DFT results

| Compound | Symmetry | Case | Functional | Remark | Result | experiment |
|---|---|---|---|---|---|---|
| Ba2TiSnO6 | P4/mmm | at 10 GPa | PET-MAD-S 1.6 (machine-learned potential) | - | mean atomic volume 12.7 Å^3/atom | - |
| Cs2Sr2BrCl5 | I4/mmm | - | SevenNet-0 (machine-learned potential) | - | bulk modulus B 20 GPa | - |
| orthorhombic NiSi | Pnma | uniaxial strain ∥ [010]: -1% | MS2 | - | density of states within about 0.2 eV of the Fermi energy 0.251 states/eV per atom | - |
| CuCo2InO4 | C2/m | (001) in-plane biaxial strain of +1% | DFT (PBEsol) | - | density of states within about 0.2 eV of the Fermi energy 0.461 states/eV per atom; elastic strain energy 1.707 meV/atom; mean in-plane stress (negative in compression) 2.597 GPa | - |
| SnGeSe2 | Pmn21 | on the lattice of SnGeS2 | HSE06 hybrid DFT | - | computed minimum direct band gap 1.276 eV | - |
| ordered AlAs0.5Sb0.5 | P3m1 | - | DFT (PBE) | - | Debye temperature (elastic) 318.2 K | - |
| NiO2 | Cmcm | - | DFT (PBE) | - | computed bandgap 0.00 eV | - |
| Ce3ZrO8 | C2/m | at 10 GPa | DFT (PBE) | - | computed bandgap 2.19 eV | - |
| InGa2As3 | I-4m2 | (001)-plane biaxial strain: +2.4%, cell clamped out of plane | PET-OMAD-S (machine-learned potential) | - | elastic strain energy 10.82 meV/atom; mean in-plane stress (negative in compression) 2.809 GPa | - |
| PbZnSe2 | P3m1 | - | DFT-LDA | doubtful: it includes the strain energy of another functional's geometry | E_f -0.41 eV atom⁻¹ | - |
| Eu8CoAl3 | P63mc | - | PBE+U | - | E_f -0.02 eV atom⁻¹ | - |
| In2AlP2Sb | Imm2 | -1% uniaxial strain along [001] | PBE0@PBE | - | computed minimum direct band gap 1.638 eV | - |
| In2Al4AsPSb4 | P3m1 | in the Ga2Al4AsPSb4 lattice | r2SCAN meta-GGA | doubtful: the gap is so narrow that the bands may be crossed or inverted | computed minimum direct band gap 0.033 eV | - |
| KLaSn2O6 | P4/mmm | (001) in-plane biaxial strain of +0.8% | r2SCAN meta-GGA | - | elastic strain energy 1.518 meV/atom; mean in-plane stress (negative in compression) 2.617 GPa | - |
| AgMn2InTe4 | I-42m | - | DFT (PBEsol) | - | maximum spin magnetic moment on a single atom 4.421 Bohr magnetons | - |
| TlReS4 | I41/amd | - | DFT (PBE) | - | electron effective mass m* 0.75 mₑ | - |
| Cu2InGaS4 | I-4 | - | DFT (PBE) | - | electron effective mass m* 0.07 mₑ | - |
| ordered Ta0.5Nb0.5N | C2 | uniaxial strain ∥ [100]: -2.4% | WC | - | computed minimum direct band gap 0.372 eV | - |
| MgGeN2 | P3m1 | under +6.75% shear between [1-100] and [0001] | DFT (PBEsol) | - | wavenumber of the lowest-lying optical phonon at the Brillouin zone centre (negative if imaginary) 149.6 cm⁻¹ | - |
| ordered Zr0.5Ti0.5As | P-6m2 | P-6m2 atomic arrangement with 9% mixed pairs | DFT (PBE) | doubtful: it includes the strain energy of another functional's geometry | relative energy vs. the P-6m2 ordering with 27% heteroatomic pairs 3.884 meV/atom | - |
| Pb2RuNbO6 | I4/m | - | DFT (PBE) | - | E_f -1.57 eV atom⁻¹ | - |
| Zn2PbGeO6 | R3 | - | MACE-MPA-0 (machine-learned potential) | - | bulk modulus B 164 GPa | - |
| Mg2SiO4 | P-3m1 | at 7.5 GPa | MACE-MPA-0 (machine-learned potential) | - | mean atomic volume 10.2 Å^3/atom | Mg2SiO4 (Pnma) at ambient pressure: volume = 10.36 Å³/atom (295 K, diffraction) |
| cristobalite-like BPO4 | - | - | GW (G0W0@PBE) | - | computed bandgap 10.58 eV | - |